Computed values

With r2SCAN, we obtain for ZnSn2Te3 (No. 164) (remark: doubtful) a DOS within ~0.2 eV of E_F of 0.168 states/eV per atom.
Calculations on Zr4WC5 (R-3m) (-1% biaxial strain in the (0001) plane) with LAK yield a DOS within ~0.2 eV of E_F of 0.192 states/eV per atom.
With PBE, we obtain for BiSbTe3 (No. 71) a theoretical bandgap of 0.00 eV.
Calculations on FeLiS2O8 (No. 12) (+1.5% biaxial strain in the (100) plane) with PBEsol yield a maximum spin magnetic moment on a single atom of 3.784 μB, a total energy per atom referenced to zero strain of 1.343 meV per atom and a mean in-plane stress σ_∥ (positive = tensile) of 1.293 GPa. As measured, unstrained FeLiS2O8 (P21/c) has an ordered moment of 4.33 μB (for Fe, 1.85 K, neutron powder diffraction).